Formula & Space group & Case & Theory & Remark & Result & measured \\
\hline
CaF2 & Pnma & Ba substituting for Ca, 12.5% Ba & PBEsol+D3 & - & computed largest Eg near the Fermi energy 7.070 eV; computed HOMO-LUMO energy gap ΔEHL 7.070 eV & undoped CaF2 (Fm-3m): band gap = 12.1 eV \\
SnGe2Si3N8 & Imm2 & - & r2SCAN meta-GGA & - & computed largest Eg near the Fermi energy 2.786 eV; computed HOMO-LUMO energy gap ΔEHL 2.786 eV & - \\
Ba2In2O5 & P4/mmm & substitutional Ge impurity at the In site, Ge doping level: 12.5% & HSE06 hybrid DFT & - & computed largest Eg near the Fermi energy 0.923 eV; computed HOMO-LUMO energy gap ΔEHL 0.000 eV & Ba2In2O5 (Ima2): optical gap = 2.94 eV (at an unstated temperature, by diffuse reflectance spectroscopy, on a polycrystal) \\
Cd6SeTe5 & P1 & - & TPSSh & - & computed largest Eg near the Fermi energy 1.294 eV; computed HOMO-LUMO energy gap ΔEHL 1.294 eV & - \\
In3Al3As2Sb4 & Cm & - & HSE06 hybrid DFT & - & computed largest Eg near the Fermi energy 0.465 eV; computed HOMO-LUMO energy gap ΔEHL 0.465 eV & - \\
B2 RbH & - & - & HSE06 hybrid DFT & - & computed largest Eg near the Fermi energy 3.330 eV; computed HOMO-LUMO energy gap ΔEHL 3.330 eV & RbH (Fm-3m): band gap = 4.91 eV (powder, optical transmission) \\
K2NaInP2 & C2/c & neutral P self-interstitial, 24-site supercell & HSEsol & - & computed largest Eg near the Fermi energy 0.426 eV; computed HOMO-LUMO energy gap ΔEHL 0.426 eV; maximum site-projected spin moment 0.181 Bohr magnetons & - \\
Hf2TiSSe5 & P3m1 & neutral Hf-site vacancy (next to 3 S and 3 Se), 36-site supercell & HSE12s+SOC & doubtful: the cells may differ in a second way, such as a distortion that only some of them made, so their differences needn't come from the stated change & computed largest Eg near the Fermi energy 0.576 eV; computed HOMO-LUMO energy gap ΔEHL 0.576 eV & - \\
KNaNb2O6 & Pm & substitutional Sr impurity at the K site, 1 of 4 replaced & rMS-RPBEl & - & computed largest Eg near the Fermi energy 1.935 eV; computed HOMO-LUMO energy gap ΔEHL 0.000 eV & - \\
β-Ga2Se3 & Cc & substitutional Ca impurity at the Ga site (site 2 of 2), 1 of 20 replaced & DD-RSH-CAM & - & computed largest Eg near the Fermi energy 1.436 eV; computed HOMO-LUMO energy gap ΔEHL 1.436 eV; net magnetic moment of the simulation cell (spin only) 1 Bohr magnetons; maximum site-projected spin moment 0.306 Bohr magnetons & undoped Ga2Se3 (β, Cc): band gap = 1.98 eV (300 K, indirect, optical absorption) \\
Mg2Cd3S5 & R-3m & substitutional Al impurity at the Cd site (site 2 of 2), 1 of 9 replaced & DFT (PBEsol) & - & computed largest Eg near the Fermi energy 1.014 eV; computed HOMO-LUMO energy gap ΔEHL 0.000 eV & - \\
KAlSiO4 & I-4 & neutral Si self-interstitial, 28-site supercell & SOGGA11-X & doubtful & computed largest Eg near the Fermi energy 3.874 eV & - \\
Pb5CdSe3Te3 & P3m1 & neutral Te vacancy (site 3 of 3), 36-atom cell & HSE06 hybrid DFT & - & computed largest Eg near the Fermi energy 0.672 eV; computed HOMO-LUMO energy gap ΔEHL 0.672 eV & - \\
Cs3AuO & P63/mmc & - & HSE06 hybrid DFT & - & computed largest Eg near the Fermi energy 2.409 eV; computed HOMO-LUMO energy gap ΔEHL 2.409 eV & - \\
CdHg4Zn3Te8 & Cmm2 & neutral Zn-on-Hg antisite (site 1 of 3), 32-atom cell & TM & - & computed largest Eg near the Fermi energy 0.323 eV; computed HOMO-LUMO energy gap ΔEHL 0.323 eV & - \\
CuCo2As2O8 & P-1 & substitutional Sb impurity at the As site, 1 of 8 replaced & r2SCAN+rVV10 & - & computed largest Eg near the Fermi energy 0.733 eV; computed HOMO-LUMO energy gap ΔEHL 0.305 eV & - \\